Computed values

| crystal | symmetry | system | theory | remark | result | experimental value |
|---|---|---|---|---|---|---|
| Ge2SiN4 | P2_1/m | (001)-plane biaxial strain: +3%, cell clamped out of plane | SevenNet-0 (machine-learned potential) | - | E_strain 26.79 meV per atom; average in-plane stress (tensile positive) 11.30 GPa | - |
| PbSi5C4Ge2 | Pmm2 | - | AM05 | doubtful: the average over energy may be far from the value at the Fermi level itself, and can even change the other way | DOS near E_F (about ±0.4 eV) 0.153 states/eV per atom | - |
| CrSO6 | I4/mmm | at 7.5 GPa | DFT (PBE) | - | DOS near E_F (about ±0.4 eV) 0.589 states/eV per atom | - |
| InAl2P3 | P3m1 | - | PET-OMat-S (machine-learned potential) | - | average volume per atom 22.6 Å^3/atom | - |
| SnWS2Se2 | P2/m | pressure: 4 GPa | rev-vdW-DF2 | - | DOS near E_F (about ±0.2 eV) 0.419 states/eV per atom | - |
| Mg4GeSiO8 | C2/m | constrained to the Mg4SnSiO8 lattice | DFT (PBE) | - | lowest zone-centre optic mode frequency (negative when imaginary) 99.43 cm⁻¹; average high-frequency dielectric constant 3.327; directionally averaged long-wavelength refractive index 1.824 | - |
| Cd2P2O7 | C2/m | - | PET-MAD-S 1.6 (machine-learned potential) | without LO-TO splitting | highest optical phonon frequency at Γ 1068 cm⁻¹ | - |
| graphite (C) | P63/mmc | - | rev-vdW-DF2 | - | average volume per atom 8.7 Å^3/atom | volume 8.82 Å³/atom (diffraction) |